crystal, symmetry, system, theory, remark, result, measured
Zn2SnSiBiAs3, #1, -, BEEF-vdW, -, mean atomic volume 26.9 Å3/atom, -
NbNiPt, #15, ε_biax = +4.5% in the (001) plane, r2SCAN meta-GGA, -, lowest zone-center optical phonon frequency (negative if imaginary) 76.74 1/cm, -
rhombohedral graphite (carbon), #166, [1-100]–[11-20] shear strain: +2.25%, optB88-vdW, -, energy difference ΔE with respect to the unstrained lattice 6.117 meV per atom; shear stress 9.943 GPa, -
MgZnO2, #160, under an applied pressure of 2.5 GPa, HSE06+BSE, -, BSE refractive index at 589 nm 2.001, -
magnesium gallium selenide, #111, -, DFT (PBEsol), -, heat of formation -0.74 eV atom⁻¹, -
fcc gold, -, +1.5% uniaxial deformation along [001], r2SCAN+SOC, -, "D(E) averaged from about 0.2 eV below to about 0.2 eV above E_F 0.281 states/eV per atom; mean Fermi velocity ⟨v_F⟩ 13.57 10⁵ m/s; ħω_p (directional average) 8.912 eV; intraband plasma energy for polarisation parallel to the basal plane 8.912 eV; ħω_p,c 8.912 eV; product of resistivity and electron mean free path, averaged over directions 8.489 10⁻¹⁶ Ω m²", "unstrained Au (Fm-3m): plasma energy 9 eV, plasma energy 8.45 eV (Drude fit to optical data), plasma energy 8.6 eV (Drude fit to optical data)"
GaAl3BAs5, #160, ε_biax = -1.5% in the (0001) plane, r2SCAN meta-GGA, -, energy difference ΔE with respect to the unstrained lattice 5.369 meV per atom; average in-plane stress (tensile positive) -2.783 GPa, -
Al2Ga2SbAs3, #25, -, TPSS, doubtful: it includes the strain energy of another functional's geometry, heat of formation -0.32 eV atom⁻¹, -
CaAlBiO, #186, -, PET-MAD-S 1.6+D3(BJ) (machine-learned potential), -, G_VRH 33.37 GPa; VRH Young's modulus 83.61 GPa; C11 111.3 GPa; C12 40.01 GPa; C13 30.05 GPa; C33 89.30 GPa, -
Zn5S2Se2Te, #160, "(10-10)-plane biaxial strain: +3%, cell clamped out of plane", DFT-LDA, -, energy difference ΔE with respect to the unstrained lattice 19.00 meV per atom; average in-plane stress (tensile positive) 4.372 GPa, -
In2Ga3P3O3, #25, -, HSE06 hybrid DFT, -, theoretical min. direct gap 1.393 eV; hole effective mass m_h* harmonically averaged over directions 0.292 m₀, -
Na2Ni2PdSe4, #12, -, r2SCAN meta-GGA, -, average distance from Pd to its 4 nearest neighbors 2.469 Å; average distance from Ni to its 4 nearest neighbors 2.318 Å, -